DFT results

PBE gives trigonal MgPbSe₂ in P3m1 (external pressure of 2 GPa) a hole eff. mass (directional harmonic avg.) of 0.533 m0.
PBE predicts that monoclinic ordered Ge₀.₂₅Si₀.₇₅O₂ in C2/m (under biaxial strain of +2% in the (100) plane, other dimensions fixed) has an electron effective mass of 0.38 m0.
PBE gives orthorhombic GeO₆Ti₂ in C222 a softest optical mode frequency at q = 0 (negative if unstable) of -33.94 cm^-1.
MACE-MPA-0 (machine-learned potential) gives hexagonal GaO₃Sc in P6₃/mmc (-1% [0001] uniaxial strain) a strain energy per atom of 0.575 meV atom⁻¹ and a uniaxial stress σ (positive in tension) of -1.620 GPa.
optB86b-vdW gives cubic HgLiMgPd in F-43m an atomic volume of 16.9 A^3/atom.
LDA predicts that trigonal AlNTi in P31m (remark: doubtful: it includes the strain energy of another functional's geometry) has a heat of formation of -1.00 eV/atom.
PBEsol predicts that trigonal CMo₂Nb₂P₃ in P3m1 has a density of electronic states g(E) within roughly 0.2 eV on either side of the Fermi level of 0.306 states/eV per atom.
PBE+D3(BJ) predicts that monoclinic LiO₈ in C2/m (under biaxial strain of +2% in the (001) plane, other dimensions fixed) has a theoretical band-gap energy of 0.00 eV.
r²SCAN gives NbSiC2 in P-4m2 an atomic volume of 12.4 A^3/atom.
PBE gives trigonal CrHf₂N₃ in P-3m1 (under biaxial strain of +1.5% in the (0001) plane) a density of electronic states g(E) within roughly 0.2 eV on either side of the Fermi level of 0.336 states/eV per atom, a DOS spin polarization near EF of -3.59 %, a maximum local spin moment of 1.895 μB, a strain energy per atom of 7.183 meV atom⁻¹ and an average in-plane stress (tensile positive) of 6.996 GPa.
AM05 predicts that rhombohedral Ag₃AsO₃ in R3c (under biaxial strain of -1% in the (0001) plane) has a hole eff. mass (directional harmonic avg.) of 1.158 m0.
PBEsol+D3(BJ) gives cubic ordered Zn₀.₂₅Cd₀.₇₅Se in P-43m an atomic volume of 25.7 A^3/atom.
PBE+U predicts that TmGdNiP2 in P63mc has a unit cell dimension a of 3.949 Å and a cell length c of 14.16 Å.
RPBE predicts that Hf2ZrTiO8 in P-42m has a theoretical band-gap energy of 3.45 eV.
PBE gives a freestanding sheet of YOCl (yttrium oxide chloride) (in the unit cell of BiOCl) a VBM depth below vacuum of 7.71 eV.
PBE predicts that tetragonal ordered Sc₀.₅In₀.₅N in P-4m2 has a heat of formation of -0.75 eV/atom.
LDA predicts that 4H-Ag in P63/mmc (+2.4% biaxial strain in the (0001) plane, other dimensions held) has a theoretical band-gap energy of 0.00 eV. When unstrained Ag (Fm-3m) is measured, the band gap is 0 eV (a metal, no gap).
PBE predicts that orthorhombic ordered Hf₀.₂₅Ti₀.₇₅Si in Pmmm has a density of electronic states g(E) within roughly 0.2 eV on either side of the Fermi level of 0.534 states/eV per atom.
GW (G0W0@PBEsol) gives orthorhombic ordered Mg₀.₇₅Hg₀.₂₅O in Cmmm a theoretical min. direct gap of 2.235 eV.
GW (G0W0@PBE) gives BaTiO3 in Amm2 a theoretical band-gap energy of 4.01 eV. Experimentally, BaTiO3 (P4mm) has a band gap of 3.55 eV (polycrystal, optical band gap).
EAM (force field) predicts that tetragonal Fe₄Ni₇Pt₅ in P-4m2 has a polycrystalline shear modulus in the Voigt-Reuss-Hill approximation of 54.38 GPa, a Hill Young's modulus EH of 149.1 GPa, an elastic constant C11 of 226.0 GPa, an elastic constant C12 of 174.1 GPa, an elastic constant C13 of 175.6 GPa and an elastic constant C33 of 225.6 GPa.
LDA gives tetragonal AsCoW in P4/nmm (in the unit cell of MnCoAs) a net spin moment of 0.05 μB per atom.
rSCAN predicts that orthorhombic Al₃As₂P in Cmc2₁ (-1.5% [010] uniaxial strain) has an atomic volume of 21.9 A^3/atom.
GFN1-xTB (tight binding) predicts that zincblende indium monoarsenide (under biaxial strain of -1.6% in the (001) plane) has a softest optical mode frequency at q = 0 (negative if unstable) of 230.8 cm^-1.